Computed values

With LDA, we obtain for SrRu$_2$TiO$_6$ (P4/mmm) (remark: doubtful: it includes the strain energy of another functional's geometry) a formation energy of -1.74 eV/atom.

With PET-OMAD-S+D3(BJ) (machine-learned potential), we obtain for nevskite (BiSe) (P-3m1) (+1.5% biaxial strain in the (0001) plane, other dimensions held) an energy relative to the unstrained cell of 3.728 meV/atom and a mean in-plane stress, positive in tension of 1.393 GPa.

With PBEsol0, we obtain for Cs$_4$PtPd (R-3m) a computed smallest direct gap of 1.909 eV.

Calculations on YNbO4 (P-4m2) with PBE yield a hole mass (harmonic mean over directions) of 1.461 m_e.

With PBE, we obtain for full-Heusler FeCo$_2$In (-1.5% biaxial strain parallel to (001)) a volume of 13.2 Å³/atom. In the lab, unstrained FeCo2In (Fm-3m) shows a volume of 11.67 Å³/atom (diffraction).

Calculations on CrNiSe$_2$ (P-3m1) (at 2.5 GPa) with PBEsol yield a density of states within about 0.2 eV of the Fermi level of 0.615 states/eV per atom, a mean Fermi velocity of 3.376 10⁵ m/s, a spin polarisation near the Fermi level of 52.81 % and a largest spin moment on one atom of 2.660 μB.

With revPBE+D3(BJ), we obtain for ordered Mg$_{0.75}$Zn$_{0.25}$O (R-3m) (uniaxial strain ε = +1% along [11-20]) an energy relative to the unstrained cell of 0.819 meV/atom and a uniaxial stress, positive in tension of 2.753 GPa.

With PET-OMat-S (machine-learned potential), we obtain for Zr$_6$FeTe$_2$ (P-62m) (+3% biaxial strain parallel to (0001)) a volume of 22.0 Å³/atom.

With SCAN, we obtain for AlAg (Pm-3m) a density of states within about 0.2 eV of the Fermi level of 0.407 states/eV per atom and a mean Fermi velocity of 8.685 10⁵ m/s.

With PBEsol, we obtain for TiWVC2 (R3m) (+3.6% biaxial strain in the (0001) plane) a volume of 11.4 Å³/atom.

With PBE, we obtain for CoFePdNi$_5$ (P4/mmm) a magnetic moment of 1.07 μB/atom.

With PBEsol, we obtain for Sr$_2$ZrTiO$_6$ (P4/mcc) (+1% biaxial strain parallel to (001)) a volume of 13.0 Å³/atom.

With HSE06@PBE, we obtain for Pb$_3$Se$_2$Te (C2/m) (+1% biaxial strain parallel to (001)) a computed band gap of 0.48 eV.

Calculations on Eu$_2$InSi$_2$ (P4/mbm) with PBE+U yield a volume of 25.4 Å³/atom.

Calculations on MnBi$_2$Te$_4$ (R-3m) (-3% biaxial strain parallel to (0001)) with LDA yield a magnetic moment of 0.71 μB/atom.

Calculations on dicopper sulfide (Pn-3m) with PBEsol yield a volume of 19.5 Å³/atom. Experimentally, Cu2S (P43212) has a volume of 15.02 Å³/atom (diffraction).

Calculations on Ba$_2$ZrTiO$_6$ (P4/mmm) (+3% biaxial strain parallel to (001)) with PBEsol yield a lattice constant a of 4.229 Å, a lattice constant c of 8.013 Å, a density of 5.908 g/cm³, a mean distance to the nearest neighbour of 2.199 Å, a shortest distance from Ti to its first shell of neighbours of 1.910 Å and a longest distance from Ti to its first shell of neighbours of 2.114 Å.

Calculations on MoReS$_3$Se (Pmm2) (uniaxial strain ε = -1.6% along [010]) with optB88-vdW yield a density of states within about 0.4 eV of the Fermi level of 0.449 states/eV per atom.

Calculations on YZn (R-3m) with LDA yield a longitudinal speed of sound in a polycrystal of 3.745 km/s, a transverse speed of sound in a polycrystal of 1.889 km/s and an elastic Debye temperature of 222.1 K. In experiments on YZn (Pm-3m), the Debye temperature is 307 K (from the elastic constants, on a single crystal).

Calculations on Ca$_2$TiRuO$_6$ (I4/m) (using the Sr$_2$TiRuO$_6$ cell parameters) with PBE yield a density of states at the Fermi level of 0.271 states/eV per atom, a spin polarisation near the Fermi level of -100 % and a largest spin moment on one atom of 1.079 μB.

Calculations on Ta$_2$NbSi$_6$ (C222) (using the Ta$_2$NbGe$_6$ cell parameters) with PBE yield a density of states within about 0.2 eV of the Fermi level of 0.377 states/eV per atom.

Calculations on pyrochroite MnH2O2 (P-3m1) with r2SCAN+rVV10 (remark: not the ground state) yield a magnetic moment of 1.00 μB/atom.

Calculations on lithium hexachloroniobate (R-3) (uniaxial strain ε = -2.4% along [0001]) with vdW-DF yield a volume of 25.0 Å³/atom.

Calculations on a 2D slab of ordered W$_{0.5}$Mo$_{0.5}$O$_3$ with rev-vdW-DF2 yield a computed smallest direct gap of 2.027 eV.

With HSE06, we obtain for ordered AlP$_{0.2}$As$_{0.8}$ (R3m) a computed band gap of 2.08 eV.

Calculations on 1T-niobium(IV) telluride (P-3m1) with PBE+D3(BJ) yield a volume of 25.1 Å³/atom. In the lab, NbTe2 (C2/m) shows a volume of 26.20 Å³/atom (diffraction).

Calculations on cotunnite (plumbous chloride) (Pnma) with SCAN (remark: doubtful) yield an electron effective mass of 0.86 m_e.

With r2SCAN, we obtain for BiSbSe$_3$ (R3m) a formation energy of 0.10 eV/atom.

With PBE, we obtain for InAu$_2$Sb$_3$ (P3m1) (at 1.5 GPa) a density of states within about 0.2 eV of the Fermi level of 0.525 states/eV per atom.

Calculations on SrPbZr$_2$O$_6$ (Pmm2) with MACE-MPA-0 (machine-learned potential) yield a volume of 15.1 Å³/atom.

Calculations on Al$_3$BN$_4$ (P-43m) with r2SCAN yield a volume of 9.3 Å³/atom.

With PBE, we obtain for Pb4Zn2SeTe5 (Pm) (+0.5% uniaxial strain along [100]) a computed band gap of 0.59 eV.